Computed values

- PS4Tl3 [#62]: BEEF-vdW length of lattice vector a 9.220 Å, b-axis length 11.377 Å, lattice parameter c 9.361 Å [measured: a = 8.733, b = 10.849, c = 8.959 Å (diffraction, on the paper's own axes)]
- A15 Cr3Ga: HSE06+D3 formation enthalpy -0.07 eV per atom [measured: formation enthalpy -47.2 kJ/mol (powder, 298 K, direct synthesis calorimetry)]
- CrO3Sm [#62]: r²SCAN+rVV10 volume 11.2 Å³/atom [measured: CrO3Sm (Pm-3m): volume 11.50 Å³/atom (diffraction)]
- rock-salt KCl [Fm-3m], on the r2SCAN+rVV10 structure: r²SCAN+rVV10 with independent particles and r²SCAN+rVV10's gap electronic contribution to the dielectric constant 2.48 [measured: electronic permittivity 2.13 (NaCl structure, square of refractive index)]
- C15 Cr2Zr [#227]: DFT (r2SCAN) formation enthalpy 0.12 eV per atom
- CsYCdSe3 [Cmcm]: BEEF-vdW formation enthalpy -1.40 eV per atom
- OS6Sn2Sr2Zn [#113]: r²SCAN+D4 volume 24.6 Å³/atom
- Ca5FO12P3 [#176]: r²SCANh K0 96 GPa [measured: bulk modulus 94 GPa (fluorapatite, mineral, ultrasonic)]
- cubic H2Ti: PET-OMat (a learned potential that was trained on PBE), at its own relaxed structure and not DFT's formation enthalpy -0.48 eV per atom [measured: formation enthalpy -144.4 kJ/mol, or -0.4987 eV/atom (powder, experimental value quoted from a compilation)]
- CeCu2Si2 [#139]: DFT (PBEsol) elastic stiffness c33 210 GPa, elastic stiffness c44 96.5 GPa, elastic stiffness c66 73.6 GPa
- In2Li2S6Si [#9]: DFT (PBEsol) volume 21.6 Å³/atom [measured: volume 21.87 Å³/atom (296 K, diffraction)]
- Si, using the r²SCAN-relaxed structure: QSGW with the vertex calculated band gap 1.28 eV [measured: band gap 1.12 eV (diamond cubic, 300 K, absorptance spectroscopy with Tauc analysis)]
- triclinic CuWO4 [P-1]: rev-vdW-DF2 elastic stiffness c33 176 GPa, elastic stiffness c44 70.6 GPa, elastic stiffness c66 70.9 GPa
- AsNb2Rb3Se11 [#9], r2SCAN+rVV10 optimized structure: G0W0 from r²SCAN, plus r²SCAN's shift by spin-orbit coupling calculated band gap 2.29 eV
- EuSe2 [I4/mcm], on the r2SCAN+rVV10 structure: PBEsol-1/2 calculated band gap 0.00 eV
- D022 Al3Ta: OFR2 formation enthalpy -0.34 eV per atom [measured: formation enthalpy -95.3 kJ/mol, or -0.247 eV/atom (298 K, Knudsen effusion mass spectrometry)]
- chalcopyrite GeP2Zn, using the r²SCAN-relaxed structure: mBJ calculated minimum direct energy gap 2.00 eV [measured: smallest direct gap 2.37 eV (chalcopyrite, 300 K, A transition, pseudodirect material)]
- cubic double perovskite AlNbO6Sr2: B3LYP formation enthalpy -3.28 eV per atom
- B1 SSr: SCAN (remark: without LO-TO splitting) highest phonon wavenumber at q = 0 (without LO–TO splitting) 194 cm-1 [measured: zone-centre TO phonon 194 cm⁻¹ (NaCl type)]
- cubic CZr: PBE0 volume 12.9 Å³/atom [measured: volume 12.98 Å³/atom (298 K, diffraction)]
- CsVO3 [Pbcm]: PBE0 (remark: it relaxed far from the starting structure) length of lattice vector a 5.866 Å, b-axis length 13.211 Å, lattice parameter c 5.691 Å [measured: a = 5.393, b = 12.249, c = 5.786 Å (diffraction, on the paper's own axes)]
- ISbSe [#62]: hybrid DFT (HSE06) volume 34.8 Å³/atom [measured: volume 31.15 Å³/atom (diffraction)]
- cubic NU: hybrid DFT (HSE06) volume 14.9 Å³/atom [measured: volume 14.62 Å³/atom (diffraction)]
- K2Mn(SO4)2·2H2O [#2]: PBE0 site-resolved spin magnetic moment of Mn 4.30 μB